Computed values

Y2MnAsO8 (100) surface in I-4m2, 3.5 Å slab by HISS => magnetic moment per atom 0.17 μB/atom
BaMnP2Se8 (10-10) surface in P-3, 5.3 Å slab by GGA-PBEsol (remark: doubtful) => magnetic moment per atom 0.33 μB/atom
WTi3O8 (010) surface in Immm, 9.8 Å slab by HSE12s => magnetic moment per atom 0.17 μB/atom
VC in P-6m2 by optB88-vdW => magnetic moment per atom 0.30 μB/atom
TbNiAl2 in Cmcm by r²SCAN => magnetic moment per atom 1.56 μB/atom; vs measured: saturation moment per atom 1.755 μB (polycrystal, 2 K, isothermal magnetization)
RhCo2Ni (110) surface in P4mm, 3.6 Å slab by rMS-RPBEl => magnetic moment per atom 1.52 μB/atom
MnNi2Al3, (110) film, about 8 Å thick by TM => magnetic moment per atom 0.47 μB/atom
U2Rh2In in P4/mbm, (100) surface, 3.8 Å film by r²SCAN => magnetic moment per atom 0.92 μB/atom
Ca2CuAgCoO2S2 in I-4m2 by BEEF-vdW => magnetic moment per atom 0.19 μB/atom
RaRhF6 in R-3m by GGA-PBEsol => magnetic moment per atom 0.12 μB/atom
Ru2CoAl2 in I4/mmm by LDA => magnetic moment per atom 0.48 μB/atom
Sr2MnO3Cl (100) surface in P4/nmm, 9.6 Å slab by LDA => magnetic moment per atom 0.57 μB/atom
Mn2As, (110) film, slab thickness of about 8 Å by optPBE-vdW (remark: doubtful) => magnetic moment per atom 0.29 μB/atom
MgNiN in P4/mmm by GGA-PBEsol (remark: doubtful) => magnetic moment per atom 0.12 μB/atom
RuFeIr3 in C2/m, (001) surface, 10.2 Å film by r²SCAN (remark: doubtful) => magnetic moment per atom 0.36 μB/atom
Rh2Cu5NiPd4 in I4mm by GGA-PBEsol => magnetic moment per atom 0.16 μB/atom
Ti2Co (101) surface in I4/mmm, 11.3 Å slab by BLYP => magnetic moment per atom 0.01 μB/atom
Ba2CuSi2O7 in P-421m by r2SCAN0 => magnetic moment per atom 0.08 μB/atom
RhNi3 (0001) surface in P63/mmc, 4.1 Å slab by v2-sregTM => magnetic moment per atom 0.86 μB/atom
LiCrSe2 in P-3m1, (10-10) surface, 9.5 Å film by HSE => magnetic moment per atom 0.75 μB/atom
K2MnH6 (110) surface in Fm-3m, 8.6 Å slab by LDA => magnetic moment per atom 0.33 μB/atom
UNI in P4/nmm, sheet, 1-layer slab by rVV10 => magnetic moment per atom 0.67 μB/atom
Ni3W in Pm-3m by WC => magnetic moment per atom 0.40 μB/atom
Li3SbNi2O6 in C2/m, (010) surface, 8.9 Å film by r2SCAN+rVV10 => magnetic moment per atom 0.33 μB/atom